DFT results

At the LDA level, Sn2HfGeO8 (space group P-1, no. 2) shows a theoretical energy gap of 2.06 eV.
According to HSE06, ordered Hf0.25Ti0.75O2 (space group Amm2, no. 38) has a theoretical energy gap of 4.47 eV.
When bulk CuBr (zincblende, F-43m) is measured, the band gap is 2.98 eV. According to HSE06, the (110) surface of gamma-CuBr (space group F-43m) (8.1 Å film) has a theoretical energy gap of 2.89 eV.
According to HSE06@PBE, ordered Sn0.5Ge0.5O2(010) (space group Cmmm, no. 65) (t_film = 13.3 Å) has a theoretical energy gap of 2.29 eV.
According to PW91, a sheet of ZrSeTe (space group P3m1, no. 156) (3-layer-thick film) has a theoretical energy gap of 0.00 eV.
According to PBE+D3(BJ), a sheet of rhombohedral MoS2 (1 ML) has a theoretical energy gap of 1.77 eV.
At the HSE06+D3(BJ) level, PbSnI4 (space group P2/m, no. 10) shows a theoretical energy gap of 2.53 eV.
According to PBE0, Bi2O2Se(100) (space group I4/mmm, no. 139) (t_film = 5.8 Å) has a theoretical energy gap of 0.00 eV.
According to HSEsol, CuRbTe(100) (space group P4/nmm, no. 129) (t_film = 11.8 Å) has a theoretical energy gap of 1.43 eV.
According to rev-vdW-DF2, a sheet of FeMnTe2 (space group P-4m2, no. 115) (4-layer-thick film) has a theoretical energy gap of 0.00 eV.
Experiment gives bulk GaN (zincblende, F-43m) a band gap of 3.3 eV (0 K, direct). At the PBE level, beta-GaN(110) (t_film = 4.8 Å) shows a theoretical energy gap of 1.21 eV.
At the HSE06 level, ordered Ga1.5Al0.5S3 (space group Cm, no. 8) shows a theoretical energy gap of 2.13 eV.
At the HSE06@PBE level, ordered Mg0.5Zn0.5Te (space group R3m, no. 160) shows a theoretical energy gap of 2.19 eV.
In the lab, ZnSnO3 (R-3) shows an optical gap of 3.7 eV (at an unstated temperature, by optical absorption). At the PBE0+D3(BJ) level, ZnSnO3 (space group C2/m) shows a theoretical energy gap of 3.96 eV.
According to HSE06, FePdB2 (space group Pmn21) has a theoretical energy gap of 0.38 eV.
According to GW (G₀W₀@PBE), NbTaAgLiO6 (space group R3, no. 146) has a theoretical energy gap of 3.70 eV.
According to LDA, InGa4AlSb6 (space group Pm) (remark: doubtful: the gap is so narrow that the bands may be crossed or inverted) has a theoretical energy gap of 0.04 eV.
According to r2SCAN, ordered SnSe0.5Te0.5(11-20) (space group R-3m, no. 166) (t_film = 4.3 Å) has a theoretical energy gap of 1.25 eV.
When bulk LaSO (Cmce) is measured, the band gap is 2.56 eV (powder, diffuse reflectance). At the PBEsol level, LaSO(110) (space group Cmce, no. 64) (t_film = 13.4 Å) shows a theoretical energy gap of 1.60 eV.
According to PBEsol0, ScAl2BiO6 (space group R3) has a theoretical energy gap of 4.88 eV.
At the HSE06@PBE level, ordered Sn0.5Ge0.5Se0.25Te0.75(010) (space group Cm, no. 8) (t_film = 8.6 Å) shows a theoretical energy gap of 1.03 eV.
According to PBE+D3(BJ), O3I (space group P-1, no. 2) has a theoretical energy gap of 1.78 eV.
When bulk RbBr (Fm-3m) is measured, the band gap is 7.7 eV (single crystal). According to LDA, rock-salt RbBr(110) (t_film = 14.9 Å) has a theoretical energy gap of 3.50 eV.
According to LDA, GaInBAs3(11-20) (space group P3m1, no. 156) (t_film = 3.9 Å) has a theoretical energy gap of 1.52 eV.
At the r2SCAN level, ordered Hf0.5Ti0.5Si2(110) (space group F222, no. 22) (t_film = 8.5 Å) shows a theoretical energy gap of 0.00 eV.
At the PBE level, B2 RuSc(110) (t_film = 11.2 Å) shows a theoretical energy gap of 0.00 eV.
At the rev-vdW-DF2 level, a sheet of ordered InTe0.5Se0.5 (space group P3m1, no. 156) (1 ML) shows a theoretical energy gap of 1.05 eV.
According to HSEsol, the (11-20) surface of Pb2STe (space group R-3m) (8.9 Å film) has a theoretical energy gap of 1.68 eV.
According to HSE06@PBE, ordered Ga0.5Al0.5N(11-20) (space group P3m1, no. 156) (t_film = 6.3 Å) has a theoretical energy gap of 3.53 eV.
According to r2SCAN, Ni2PtFe(110) (space group Pmmm, no. 47) (t_film = 8.4 Å) has a theoretical energy gap of 0.00 eV.
At the r2SCAN level, a sheet of TaAlTe4 (space group P2/m, no. 10) (2-layer-thick film) shows a theoretical energy gap of 0.00 eV.
According to HSE03, the (110) surface of Li3As (space group Fm-3m) (19.5 Å film) has a theoretical energy gap of 1.64 eV.